ZrNiP (P63/mmc) by LDA -> atomic volume 14 A^3/atom
WZ aluminum arsenide by PBEsol -> calculated E_g (direct) 1.683 eV [observed: AlAs (F-43m): smallest direct gap 3.02 eV (at room temperature)]
Mg3ZnO4 (C2/m), biaxially strained by +1.6% in the (010) plane, cell otherwise fixed by r2SCAN -> E_strained − E_unstrained 6.012 meV per atom, mean in-plane stress σ_∥ (positive = tensile) 6.476 GPa
hafnium(IV) nitride (Hf3N4) (R-3m) by PBEsol -> lowest zone-center optical phonon frequency (negative if imaginary) 65.07 cm-1, average κ_L at room temperature 8.494 W/(m K), κ_ph(300 K) perpendicular to the c axis 9.473 W/(m K), κ_ph ∥ c at room temperature 6.535 W/(m K), average lattice thermal conductivity of the isotopically pure crystal at room temperature 8.526 W/(m K)
Cs5RbCl2Br4 (C2/m) by r2SCAN+D3(BJ) -> atomic volume 45 A^3/atom
In2AlBSb4 (Amm2) by r2SCAN -> enthalpy of formation 0.1 eV atom⁻¹
MgZr (P4/nmm) by SCAN+rVV10 -> calculated electronic band gap 0.0 eV
MgPtCuPb (F-43m) by HSE06 -> electronic density of states near the Fermi level (within about 0.2 eV) 0.224 states/eV per atom, ⟨v_F⟩ 11.30 10⁵ m/s, polycrystalline shear modulus in the Voigt-Reuss-Hill approximation 13.50 GPa, aggregate Young's modulus Y (VRH) 38.62 GPa, c11 94.82 GPa, c12 91.75 GPa
PbZn4Te5 (Imm2) by HISS -> calculated electronic band gap 1.7 eV
ScInGeAl (P-1) by PET-OMat-S (machine-learned potential) -> atomic volume 20 A^3/atom
Mg2BeZnSe4 (I-42m) by PBEsol (remark: without LO-TO splitting) -> highest Γ-point phonon frequency 464 cm-1
ε-indium monoselenide, [11-20] axis strained uniaxially by +1% by HSE06+D3 -> calculated E_g (direct) 1.142 eV, E_strained − E_unstrained 0.542 meV per atom, longitudinal stress in uniaxial tension (+) or compression (−) 0.581 GPa [observed: unstrained InSe (P-6m2): band gap 1.31 eV (4 K, near-band-edge photoluminescence peak)]
In2GaAl2Sb5 (R3m) by PBEsol -> c44 22.10 GPa, ν_VRH 0.281, hardness (Vickers, empirical estimate) 3.737 GPa, longitudinal acoustic velocity (polycrystalline average) 3.980 km/s, transverse acoustic velocity v_T in polycrystalline form 2.197 km/s, Debye temperature derived from elastic moduli 231.6 K
InAl3Se4 (P63mc) by r2SCAN+D3(BJ) -> lowest zone-center optical phonon frequency (negative if imaginary) 12.20 cm-1
LaIrIn3 (I4mm) by PBEsol (remark: without LO-TO splitting) -> highest Γ-point phonon frequency 192 cm-1
tetracobalt nitride (Co4N) (Pm-3m), [111] axis strained uniaxially by -1% by WC -> net spin moment 1.2 μ_B/atom
barium titanium sulfide (BaTiS3) (R-3c) by PBEsol+DMFT -> maximum long-time d-shell magnetic moment in the paramagnetic phase 0.050 μB, instantaneous d-shell moment (maximum over sites) 1.464 μB
Re2CoGa (F-43m) by SevenNet-l3i5 (machine-learned potential) -> c11 212.9 GPa, c12 216.5 GPa, c44 68.59 GPa
HfTaPd10 (C2/m) by r2SCAN -> atomic volume 15 A^3/atom
fluorite cadmium fluoride by HSE06 -> calculated electronic band gap 5.1 eV [observed: band gap 8.0 eV (approximate)]
ditantalum silicide (Ta2Si) (I4/mcm), biaxially strained by -1.5% in the (001) plane by r2SCAN -> electronic density of states near the Fermi level (within about 0.2 eV) 0.489 states/eV per atom, mean in-plane stress σ_∥ (positive = tensile) -5.663 GPa
tantalum arsenide (TaAs) (I41md), [001], [110] shear strain component = +3% by PBEsol (remark: without LO-TO splitting) -> highest Γ-point phonon frequency 263 cm-1 [observed: unstrained TaAs (non-centrosymmetric body-centred tetragonal, I41md): highest zone-centre phonon 260.9 cm⁻¹ (single crystal, 300 K, polarized Raman scattering)]
LuAlCl6 (C2) by HSE06+BSE (remark: doubtful) -> E_b^exc of the direct-exciton ground state 1.401 eV, E_X (lowest bright state) 4.987 eV, n_BSE(589 nm) 1.865
TiCuGaAl (Pmmm) by PET-MAD-S 1.6 (machine-learned potential) -> atomic volume 14 A^3/atom